Ga2Se2Te (#109), ε_[001] = -0.5%, uniaxial by DFT (PBEsol) => volume per atom 28 Å³/atom [experimental value: unstrained Ga2Se2Te (I41md): volume 28.26 Å³/atom (diffraction)]
ottemannite (tin sesquisulfide), ε_[010] = +1%, uniaxial by PBEsol0 => volume per atom 23 Å³/atom [experimental value: unstrained Sn2S3 (Pnma): volume 23.34 Å³/atom (diffraction)]
Ga3Cu2 (#164), ε_[0001] = +2.25%, uniaxial by optB88-vdW => volume per atom 16 Å³/atom
LiHg2TlSe2S2 (C2) by MACE-MPA-0 (machine-learned potential) => volume per atom 27 Å³/atom
Al2GaP3 (#44), +2% (001) biaxial strain by PET-MAD-S 1.6 (machine-learned potential) => volume per atom 21 Å³/atom
iron palladium (#141), +1% (001) biaxial strain by HSE06 hybrid DFT => volume per atom 14 Å³/atom
open-framework Si (Si24) (Cmcm) by revTPSS => volume per atom 22 Å³/atom [experimental value: Si (Fd-3m): volume 20.02 Å³/atom (298 K, diffraction)]
Ag2PdNiO4 (#10), +2% (001) biaxial strain by r²SCAN+rVV10 => volume per atom 13 Å³/atom
CdZn2O3 (Cmc21) by PET-MAD-S 1.6 (machine-learned potential) => volume per atom 13 Å³/atom
AlNaCs2Br6 (#225) by r²SCAN+D3(BJ)-ATM => volume per atom 32 Å³/atom
BAlAs2 (Pmm2) by DFT-LDA => volume per atom 18 Å³/atom
In4As3Bi (P-43m) by PBEsol+D3(BJ) => volume per atom 29 Å³/atom
Ga2AlB2Sb5 (R3m) by DFT (PBEsol) => volume per atom 24 Å³/atom
orthorhombic indium vanadate by PET-OMAD-S+D3(BJ) (machine-learned potential) => volume per atom 13 Å³/atom [experimental value: volume 13.53 Å³/atom (diffraction)]
Mg3SiO (#221) by TPSS => volume per atom 15 Å³/atom
TiClI3 (#186), at p = 3 GPa by r²SCAN+D3(BJ) => volume per atom 34 Å³/atom
lithium orthoniobate (#139), -1.5% (110) biaxial strain by DFT (PBEsol) => volume per atom 9 Å³/atom [experimental value: unstrained Li3NbO4 (C2/m): volume 9.39 Å³/atom (20 K, diffraction)]
MoV2 (#139) by PET-OMAD-S (machine-learned potential) => volume per atom 14 Å³/atom
foordite tin niobate, ε_[100] = -3.6%, uniaxial by r2SCAN meta-GGA => volume per atom 13 Å³/atom [experimental value: unstrained SnNb2O6 (C2/c): volume 12.87 Å³/atom (diffraction)]
GdTeSe2O (P4/nmm) by r2SCAN meta-GGA => volume per atom 23 Å³/atom
Al6P3As2Sb (P3m1) by GFN1-xTB (tight binding) => volume per atom 22 Å³/atom
Au2Cu2SnSb (I4mm), -2% biaxial strain in the (001) plane by HSE06 hybrid DFT => volume per atom 18 Å³/atom
ordered CdBeS1.5Se0.5 (#160), ε_[1-100] = -1%, uniaxial by SOGGA11 => volume per atom 21 Å³/atom
Na2Ag2Br3I (C2) by DFT (PBEsol) => volume per atom 33 Å³/atom
CuAuMg4 (#97) by PET-MAD-S 1.6 (machine-learned potential) => volume per atom 19 Å³/atom
VNi2Si2 (I4/mmm) by N12 => volume per atom 12 Å³/atom
hexagonal vanadium diboride by AM05 => volume per atom 8 Å³/atom [experimental value: volume 7.93 Å³/atom (295 K, diffraction)]
strontium metatantalate (#162) by HSE06 hybrid DFT => volume per atom 15 Å³/atom [experimental value: SrTa2O6 (Pnma): volume 13.12 Å³/atom (diffraction)]
cadmium(II) chloride (#136) by r2SCAN meta-GGA => volume per atom 25 Å³/atom [experimental value: CdCl2 (R-3m): volume 24.94 Å³/atom (diffraction)]
InGaSe3 (Cc) by PET-OMat-S (machine-learned potential) => volume per atom 29 Å³/atom
Al2BAs3 (#156), ε_[0001] = +0.5%, uniaxial by N12 => volume per atom 19 Å³/atom
Mo4CrNb3 (#123) by r2SCAN meta-GGA => volume per atom 16 Å³/atom